Simulation summary

A two-dimensional (2D) nanosheet of ordered W0.5Mo0.5S2 (uniaxial strain of +2% in the sheet plane, transverse to the shortest primitive vector) was studied in vdW-DF-cx, where its ionization potential (IP) equals 5.89 eV.
Within r2SCAN, hafnium silicate (space group P2, No. 3) (-1.5% axial strain in the [010] direction) is found to have a unit-cell edge length a of 5.737 Å, a length of lattice vector b of 6.063 Å, a c of 9.521 Å, a density of 4.072 g/cm3, a mean distance to the closest neighbouring atom of 1.701 Å and a shortest bond length from Si to its first coordination sphere of 1.614 Å. As measured, unstrained HfSiO4 (tetragonal, I41/amd) has a density of 7 g/cm³ (298 K).
A two-dimensional (2D) nanosheet of nickel phosphorus trisulfide was studied in LDA (remark: doubtful), where its electronic density of states near the Fermi level (within about 0.2 eV) equals 0.585 states/eV per atom.
Within PBEsol, CuZnS2 (space group P3m1) (+3% biaxial strain in the (0001) plane) is found to have a volume of 18.7 Å³/atom.
Within r2SCAN, WSeO6 (space group P4/mmm, No. 123) (in the unit cell of WMoO6) is found to have a calculated E_gap of 0.00 eV.
InGaSeTe (space group P-6m2, No. 187) was studied in PET-OMat-S+D3(BJ) (machine-learned potential), where its bulk elastic modulus equals 28 GPa.
A two-dimensional (2D) nanosheet of ordered W0.5Mo0.5Te2 (in-plane ε_xx = ε_yy = -0.75%) was studied in PBE, where its electronic density of states near the Fermi level (within about 0.2 eV) equals 0.198 states/eV per atom.
Within LDA, CrSiTe3 (space group R-3) is found to have a net magnetic moment μ of 0.60 μ_B/atom. Experiment gives it a saturation moment per atom of 0.6 μB (layered van der Waals honeycomb, single crystal, 2 K, isothermal magnetization).
Within r2SCAN, SrSc2SnO6 (space group R32) is found to have a volume of 12.9 Å³/atom.
Within SevenNet-0 (machine-learned potential), Ca3HgCu2O6 (space group P2/m, No. 10) is found to have a volume of 13.1 Å³/atom.
Within rVV10, hexagonal GeSb2Te4 (space group R-3m) is found to have a formation energy per atom of 0.00 eV/atom. Measurements on GeSb2Te4 (R-3m) find a formation enthalpy of -79.14 kJ/mol (layered tetradymite-like, 298 K, silver-saturated, extrapolated from 455-505 K, EMF of galvanic cells).
Within PBEsol, alpha-lithium nitride ((0001) in-plane biaxial strain of +0.5%) is found to have a strain along the (0001) plane normal of -0.047 %.
Within HSE06, CdI2-type hafnium diselenide is found to have a calculated E_gap of 1.04 eV. When HfSe2 (P-3m1) is measured, the band gap is 1.1 eV.
Co4MgGe (space group P-6m2, No. 187) (under 15 GPa pressure) was studied in PBE, where its volumetric strain equals -8.140 %.
Ge2Sn (space group P3m1) was studied in PET-OMAD-S (machine-learned potential), where its volume equals 26.6 Å³/atom.
Within HSE06, Cd2HgSeTe2 (space group P3m1) is found to have a calculated E_gap of 0.58 eV.